Simulation summary

Q: What does PBEsol give for Al1 Ga1 Sb2 in P-4m2 (ε_biax = +0.75% in the (001) plane)?
A: The V/N is 29.2 Å^3/atom.

Task: estimate the r2SCAN+D4 result for Cl3 I1 K4 in Pm-3m.
Answer: V/N 34.7 Å^3/atom

Task: estimate the GFN1-xTB (tight binding) result for CuPt-ordered InGaP2 in R3m.
Answer: V/N 24.1 Å^3/atom

Q: What does PBEsol give for Mg1 O2 Zn1 in R-3m?
A: The V/N is 9.5 Å^3/atom.

When LiAlSi (F-43m) is measured, the volume is 17.38 Å³/atom (diffraction).
Q: What does PBEsol give for half-Heusler LiAlSi?
A: The V/N is 17.2 Å^3/atom.

Experiment gives Hf (P63/mmc) a volume of 22.38 Å³/atom (diffraction).
Task: estimate the LDA result for hcp hafnium.
Answer: V/N 20.9 Å^3/atom

Experiment gives Rb2S (Fm-3m) a volume of 37.31 Å³/atom (diffraction).
Task: estimate the SevenNet-0 (machine-learned potential) result for antifluorite rubidium sulphide.
Answer: V/N 40.1 Å^3/atom

Task: estimate the PBEsol result for Cl4 Cs3 Rb1 in Pm-3m.
Answer: V/N 39.8 Å^3/atom

In experiments on Rh (Fm-3m), the volume is 13.75 Å³/atom (diffraction).
Task: estimate the PBE result for Rh in Fm-3m.
Answer: V/N 14.2 Å^3/atom

Q: What does PBEsol give for delafossite AgRhO2 in R-3m?
A: The V/N is 12.5 Å^3/atom.

Q: What does MACE-MPA-0 (machine-learned potential) give for O4 Te1 Zn1 in P2/c?
A: The V/N is 11.7 Å^3/atom.

Experiment gives unstrained ZnS (F-43m) a volume of 19.78 Å³/atom (diffraction).
Task: estimate the r2SCAN+D3(BJ) result for zinc-blende ZnS in F-43m (ε_biax = +2.4% in the (001) plane).
Answer: V/N 19.6 Å^3/atom